DFT results

At the HSE06 level, K2SF6 (Fm-3m) shows a calculated minimum direct energy gap of 5.214 eV.

According to HSE06, Cu2In2MgS5 (Cm) (ε_biax = +4.5% in the (010) plane, all other strains zero) (remark: doubtful: this method may have relaxed the cell to another structure than the given one) has a calculated minimum direct energy gap of 1.193 eV, an E_strain of 34.43 meV atom⁻¹ and a half-trace of the in-plane stress tensor (compression negative) of 3.951 GPa.

At the evGW0@r2SCAN level, BS3Sc (C2/m) shows a calculated minimum direct energy gap of 2.812 eV.

According to HSE12s+SOC, stannite Cu2HgGeS4 (I-42m) (+1.12% shear strain between [001] and [110]) has a calculated minimum direct energy gap of 1.452 eV, an E_strain of 0.319 meV atom⁻¹ and a shear component of the stress tensor of 0.453 GPa. In the lab, unstrained Cu2HgGeS4 (high-temperature orthorhombic, Pmn21) shows a band gap of 1.6 eV.

At the M06-SX level, Cl2SZn2 (P-3m1) shows a calculated minimum direct energy gap of 3.604 eV.

According to LDA, ZnPbF6 (R-3) has a calculated minimum direct energy gap of 2.142 eV.

According to PBEsol+U, BaTiAs2O8 (C2/m) has a calculated minimum direct energy gap of 2.797 eV.

At the PBEsol level, AuGaZr (F-43m) (+1.5% uniaxial strain parallel to [001]) shows a calculated minimum direct energy gap of 0.533 eV.

According to HISS, In2Ga2AlAs5 (Imm2) (on the lattice of In2Ga2AlP5) has a calculated minimum direct energy gap of 1.803 eV.

According to r2SCAN, CdZn2S3 (R3m) has a calculated minimum direct energy gap of 2.022 eV.

According to HSE06, Ag3AuSe2 (R32) ([11-20] axis strained by +2%, remaining dimensions unchanged) has a calculated minimum direct energy gap of 1.213 eV, an E_strain of 1.686 meV atom⁻¹ and a σ_uniaxial (tensile > 0) of 1.198 GPa. As measured, unstrained Ag3AuSe2 (I4132) has a band gap of 0.9 eV (powder, diffuse reflectance).

According to AM05, MgZn3S2Te2 (C2) (-1.6% uniaxial strain along [100]) has a calculated minimum direct energy gap of 1.572 eV.

At the PBEsol level, IrPTe (P213) shows a calculated minimum direct energy gap of 1.490 eV.

At the B3PW91 level, Al3PAsSb (C222) shows a calculated minimum direct energy gap of 2.129 eV.

According to GW (G0W0 from HSE06), GeSi (Pnnm) has a calculated minimum direct energy gap of 1.117 eV.

At the PBEsol level, Hf3O8Sn (P2) shows a calculated minimum direct energy gap of 3.827 eV.